tetragonal Sn2CSi5 in P-42m, No. 111 / DFT-r2SCAN / cell volume per atom: 20 Å^3/atom
rhombohedral Ag2Ni3SbO8 in R-3m, No. 166, pressure: 12 GPa / DFT-PBEsol / cell volume per atom: 11 Å^3/atom
orthorhombic KLiPdBr4 in Pmmm, No. 47 / DFT-PBE / cell volume per atom: 31 Å^3/atom
tetragonal BaTiO3 in P4mm / SevenNet-0 (machine-learned potential) / cell volume per atom: 14 Å^3/atom [experiment: volume = 12.85 Å³/atom (diffraction)]